Computed values

* NaLa$_2$TaO$_6$ (space group P2$_1$/c, no. 14), under biaxial strain of +0.8% in the (100) plane: r2SCAN volume 14.0 Å³ per atom
* hexagonal PdTe: r2SCAN volume 21.8 Å³ per atom [observed: volume 21.17 Å³/atom (diffraction)]
* Nb$_2$Pd$_2$GeSi (space group Pmc2$_1$, no. 26): HSE06 volume 15.3 Å³ per atom
* Ti$_2$S$_3$Te (space group P3m1, no. 156), external pressure of 2 GPa: optB88-vdW volume 20.7 Å³ per atom
* WMo$_2$S$_2$Te$_4$ (space group P3m1, no. 156), +1% axial strain in the [11-20] direction: rev-vdW-DF2 volume 23.5 Å³ per atom
* MnCrP$_2$ (space group P6$_3$/mmc, no. 194): HSE06 (remark: doubtful) volume 16.0 Å³ per atom
* PdNi$_2$CoIn$_2$ (space group Cmmm, no. 65): PET-OMat-S (machine-learned potential) volume 17.5 Å³ per atom
* TiSiC2 (space group P63mc), +0.75% uniaxial strain along [11-20]: r2SCAN volume 11.8 Å³ per atom
* CoCu$_4$In (space group F-43m, no. 216): SevenNet-0 (machine-learned potential) volume 13.4 Å³ per atom
* MgAl$_2$P$_2$ (space group P6$_3$/mmc, no. 194): MACE-MPA-0 (machine-learned potential) volume 19.8 Å³ per atom
* AgInTe$_2$ (space group Pca2$_1$, no. 29): LDA volume 32.9 Å³ per atom [observed: AgInTe2 (I-42d): volume 33.02 Å³/atom (diffraction)]
* Fe$_2$Ni$_3$Ge (space group P-3m1, no. 164): LDA volume 10.8 Å³ per atom
* Ti4ZrFe5 (space group P4/mmm), at 6 GPa: HSE06 volume 12.9 Å³ per atom
* Al$_2$CuAgO$_4$ (space group P-6m2, no. 187): MACE-MPA-0 (machine-learned potential) volume 10.9 Å³ per atom
* Mo3Al2C (space group P4132), +0.8% uniaxial strain along [111]: PBEsol volume 13.3 Å³ per atom
* Ag3PO4 (space group P-43m): MACE-MPA-0 (machine-learned potential) volume 15.0 Å³ per atom [observed: Ag3PO4 (P-43n): volume 13.68 Å³/atom (diffraction)]
* ZrSc$_5$AlAs$_2$ (space group Amm2, no. 38): r2SCAN volume 20.9 Å³ per atom
* Ir$_8$Ni (space group I4/mmm, no. 139): LDA volume 13.4 Å³ per atom
* TaMnRh$_6$ (space group P4/mmm, no. 123): MACE-MPA-0 (machine-learned potential) volume 14.6 Å³ per atom
* Fe$_3$Pd (space group Pmmn, no. 59): HSE06 volume 13.6 Å³ per atom [observed: Fe3Pd (Pm-3m): volume 13.91 Å³/atom (diffraction)]
* MgCdPbHgSe4 (space group I-4), at 6 GPa: vdW-DF2 volume 30.0 Å³ per atom
* Hf$_2$Zr$_2$CN$_3$ (space group P3m1, no. 156), under biaxial strain of -1.5% in the (0001) plane: PBEsol volume 11.5 Å³ per atom
* Pt$_4$GeSi (space group P4/mmm, no. 123): PET-OMat-S (machine-learned potential) volume 16.4 Å³ per atom
* Ir7Ga3 (space group C2/m): MACE-MPA-0 (machine-learned potential) volume 14.6 Å³ per atom
* Tl$_5$Br$_4$I (space group C2/m, no. 12), under biaxial strain of +1.5% in the (001) plane: PET-OMAD-S (machine-learned potential) volume 36.5 Å³ per atom
* Ti8Co (space group I4/mmm), at 12 GPa: PBEsol volume 14.2 Å³ per atom
* MgCd$_2$ZnS$_4$ (space group P-42m, no. 111): HSEsol volume 22.6 Å³ per atom
* Al$_3$BNAs$_3$ (space group Cm, no. 8): PBEsol volume 17.2 Å³ per atom
* matlockite-type GdOCl: r2SCAN volume 17.4 Å³ per atom
* ZrTiPd2 (space group P4/mmm): PBEsol volume 16.6 Å³ per atom
* Rb$_2$K$_2$AuBr$_2$Cl (space group P2/m, no. 10): BEEF-vdW volume 41.1 Å³ per atom
* Sc$_2$OsPd (space group P4/mmm, no. 123): PBEsol volume 16.6 Å³ per atom